Simulation summary

rSCAN predicts that AgBi in Cmcm (on the lattice of AgSn) has a DOS near EF (about ±0.2 eV) of 0.372 states/eV per atom and an average Fermi velocity of 10.80 10⁵ m/s.

MS-B86bl gives Mg2GdPt9 in R-3m a formation enthalpy of -0.66 eV per atom.

DD-r²SCANH predicts that K2Li4SbAs in Pmm2 (+2.25% biaxial strain in the (001) plane, other dimensions held) has a computed minimum direct band gap of 1.748 eV and a 50th-percentile optical transition energy of 4.538 eV.

TM gives NiAu5In4 in C2/m a formation enthalpy of -0.10 eV per atom.

DFT (PBEsol) predicts that Nb2MoO8 in Cmm2 (at 2.5 GPa) has a computed electronic band gap of 1.30 eV.

HSE06 hybrid DFT gives PbCdTe2 in Amm2 a computed electronic band gap of 0.00 eV.

TASK gives Ti6IrGa2 in P-62m a computed electronic band gap of 0.00 eV.

LAK gives Ge2ZrSnO6 in Pm a computed electronic band gap of 3.06 eV.

DFT (PBEsol) predicts that a sheet of tungsten disulfide (+0.5% biaxial strain in its plane) (remark: without LO-TO splitting) has a highest phonon wavenumber at q = 0 (without LO–TO splitting) of 436 1/cm.

vdW-DF3-opt2 predicts that ZrSb2O6F2 in P-3m1 has a computed electronic band gap of 1.98 eV.

r²SCAN+D3(BJ) gives Al6Se5S in P3m1 (at 2 GPa) a computed minimum direct band gap of 2.704 eV.

r2SCAN meta-GGA predicts that C26H12Br4GaS14 in P21/m (+1.6% biaxial strain in the (001) plane, other dimensions held) has a DOS near EF (about ±0.4 eV) of 0.057 states/eV per atom.

DFT (PBEsol) gives MnPd2Pt9 in P4/mmm (on the lattice of MnCo2Pt9) a DOS near EF (about ±0.4 eV) of 1.210 states/eV per atom, a spin polarisation near the Fermi level of 13.51 %, a shear modulus (VRH average) of 98.20 GPa, an E_VRH of 266.8 GPa, an elastic constant C11 of 400.9 GPa and an elastic constant C12 of 280.7 GPa.

MACE-MPA-0 (machine-learned potential) predicts that Sc6Ni2Ga3Sn in I4mm has a softest optical mode frequency at q = 0 (negative if unstable) of 15.21 1/cm.

vdW-DF-C09 predicts that 2H-copper aluminum oxide (+2.4% uniaxial strain along [11-20], other dimensions held) has a CBM effective mass of 0.65 mₑ.

PET-MAD-S 1.6 (machine-learned potential) predicts that cubic SrTaO3 (+4.5% biaxial strain in the (110) plane) has an E_strained − E_unstrained of 45.36 meV atom⁻¹ and a direction-averaged in-plane stress σip (positive for tension) of 11.51 GPa.

PET-MAD-S 1.6 (machine-learned potential) predicts that Cd4ZnS5 in I-4m2 (-1.6% biaxial strain in the (001) plane) has an average volume per atom of 23.8 Å^3/atom.

HSE06+D3 gives C4H12Br4FeP in F-43m (remark: doubtful: the result may have an error that comes from the set-up or the analysis) a direction-averaged hole mass mh (harmonic mean) of 1.538 mₑ.

DFT (PBEsol) gives HfPd9Sn2 in P4/mmm a bulk modulus B of 186 GPa.

r2SCAN meta-GGA predicts that yttrium hexaboride in Pm-3m has a bulk modulus B of 179 GPa. When it is measured, the bulk modulus is 165.9 GPa (cubic CaB6-type, 300 K, synchrotron X-ray diffraction in diamond anvil cell).

TM predicts that Ti2CoPt2CuAl2 in P-4m2 (+4.5% shear strain between [001] and [100]) (remark: not the ground state) has a DOS near EF (about ±0.2 eV) of 0.332 states/eV per atom, a spin polarisation near the Fermi level of 18.09 % and a largest local spin magnetic moment μ_spin of 1.554 Bohr magnetons.

Stillinger-Weber (force field) gives CdS in R3m (-1.5% uniaxial strain along [1-100]) an E_strained − E_unstrained of 1.878 meV atom⁻¹ and a uniaxial tensile stress (negative in compression) of -1.605 GPa.

MS0 gives CdPd5AlGa in I4mm a DOS near EF (about ±0.2 eV) of 0.336 states/eV per atom.

r²SCAN+rVV10 predicts that WVSTe3 in P3m1 has a DOS near EF (about ±0.4 eV) of 0.226 states/eV per atom, a spin polarisation near the Fermi level of 11.74 % and a largest local spin magnetic moment μ_spin of 1.157 Bohr magnetons.